[DFT (PBEsol)] Ni2Ir3Zn3 (P4/mmm): average volume per atom = 12.7 Å^3/atom
[r2SCAN+rVV10] trigonal K3Na5Ba4O8 (P-3m1): modulus of rigidity (G) = 26 GPa, E = 66 GPa
[DFT (r2SCAN)] trigonal Ir5Pt6Cu4 (P3m1): average volume per atom = 14.0 Å^3/atom
[r2SCAN+rVV10] tetragonal Ta35AgTe5Se5 (P4): average volume per atom = 19.6 Å^3/atom
[hybrid DFT (HSE06)] monoclinic Ba12Sr4Ca7Mo8O45(BO3) (Cm): theoretical band-gap energy = 0.27 eV
[optB86b-vdW] monoclinic BiGe3Te4 (Pm), (30-1) slab: specific surface energy = 0.40 J m⁻²
[r2SCAN+rVV10] tetragonal ordered Mg0.2Hg0.8Te (I-4m2): crystal density = 7.06 g cm⁻³, energy relative to competing phases = 7 meV atom⁻¹, cohesive energy of the solid = 2.06 eV/atom
[r2SCAN+rVV10] cubic trititanium tetranitride (Pm-3m): bulk modulus K = 273 GPa; vs measured: Ti3N4 (I-43d): bulk modulus 290 GPa (X-ray P-V equation of state in a diamond anvil cell)
[HSE06 (on a learned potential's structures, which DFT didn't relax again where its forces were small, with any size correction from that potential's own relaxations, and in HSE06's lattice)] monoclinic Ti3V2O9 (C2/c) (remark: here with no correction for the supercell's size): O vacancy migration barrier for 3D diffusion (HSE06) = 2.12 eV
[DFT (r2SCAN)] B2 cobalt monosilicide: net magnetization = 0.46 μB/atom
[DFT (r2SCAN)] hexagonal Sc2GaN (P63/mmc): bulk modulus K = 118 GPa
[hybrid DFT (HSE06)] triclinic ordered Sn0.1Ge0.9 (P-1): theoretical band-gap energy = 0.59 eV; vs measured: Sn0.1Ge0.9 (alloy, Fd-3m): smallest direct gap 0.53 eV (film, 59 nm, 82 K, photovoltage spectroscopy)
[DFT (r2SCAN)] tetragonal Ni4H3 (I4/mmm), (100) slab: specific surface energy = 1.68 J m⁻²
[r2SCAN+rVV10] rhombohedral Li8ThTe6 (R-3): formation energy from the elements = -1.22 eV/atom
[hybrid DFT (HSE06)] rhombohedral Lu2Ti2O5Se2 (R3m): theoretical band-gap energy = 0.00 eV
[DFT (r2SCAN)] rhombohedral Cu3AsS4 (R3m) (remark: the magnetic order is undecided): net magnetization = 0.10 μB/atom
[band alignment in G0W0 (on r2SCAN's bands)] cubic strontium zirconium trioxide, (100) slab (remark: about 1.3 eV more on a face of like energy; the crystal distorts in a learned potential): G0W0 electron affinity of the most stable surface = 0.49 eV
[DFT (r2SCAN)] tetragonal Ca2Mg2ThGe3O12 (I41/acd): average volume per atom = 12.1 Å^3/atom
[DFT (r2SCAN)] rhombohedral Zr2TaRe3 (R-3m), (11-20) slab: specific surface energy = 2.95 J m⁻²
[DFT (r2SCAN)] Mg3Co4ZnGe3Sb (P4/nmm), (001) surface, slab: large: meta-GGA (r2SCAN) adsorption energy for *C = 4.67 eV, E_ads of CH3 (r2SCAN) = 0.79 eV, E_ads(C) − E_ads(CH3) (r²SCAN) = 3.89 eV
[DFT (r2SCAN)] trigonal KTa6Se8 (P-3): theoretical band-gap energy = 0.00 eV
[r2SCAN+rVV10] KZnHTe (P21/m): average volume per atom = 27.2 Å^3/atom
[DFT (r2SCAN)] trigonal Cr3C6Sb2Te2 (P-3m1): bulk modulus K = 52 GPa
[DFT (r2SCAN)] BaW32Al4Ge4B32 (Cmmm): formation energy from the elements = -0.31 eV/atom
[RPA, on RPBE's structures] rock-salt tantalum(IV) carbide, (100) slab, sites: 1: E_ads(F) from the RPA = -1.38 eV
[hybrid DFT (HSE06)] β-AuSe (C2/m): theoretical band-gap energy = 0.16 eV; vs measured: band gap 0.7 eV (β, bulk)
[DFT (r2SCAN)] rhombohedral CaGd3Tb4N8 (R-3m): formation energy from the elements = -1.71 eV/atom
[hybrid DFT (HSE06)] LiInO2 (I41/amd): theoretical minimum direct band gap = 4.10 eV, theoretical band-gap energy (incl. SOC) = 3.39 eV; vs measured: band gap 4.0 eV (tetragonal, powder, UV-vis diffuse reflectance)
[DFT (r2SCAN)] triclinic Mg11GaSe8S4 (P1), (01-1) slab (remark: may be polar): specific surface energy = 0.74 J m⁻²
[DFT (r2SCAN)] Zn2Be3Te5 (Cmc21): bulk modulus K = 55 GPa
[DFT (r2SCAN)] hexagonal Hf5Pd3 (P63/mcm), (21-30) slab: specific surface energy = 1.89 J m⁻²
[DFT (r2SCAN)] TaNbS3 (P6322): formation energy from the elements = -1.30 eV/atom